AlNbZr$_{2}$H$_{6}$ (Amm2, orthorhombic) (external pressure of 1.5 GPa) was studied in rVV10, where its volume equals 10.2 Å³/atom.
Sc$_{3}$In$_{2}$N$_{5}$ (I4/mmm, tetragonal) was studied in optB86b-vdW, where its volume equals 11.9 Å³/atom.
Within PET-OMAD-S (machine-learned potential), WAl$_{3}$ (I4/mmm, tetragonal) is found to have a volume of 14.9 Å³/atom.
Experiment gives NiP (Pbca) a volume of 12.72 Å³/atom (diffraction). Within PBEsol, NiP (nickel monophosphide) (P6$_{3}$/mmc, hexagonal) is found to have a volume of 12.1 Å³/atom.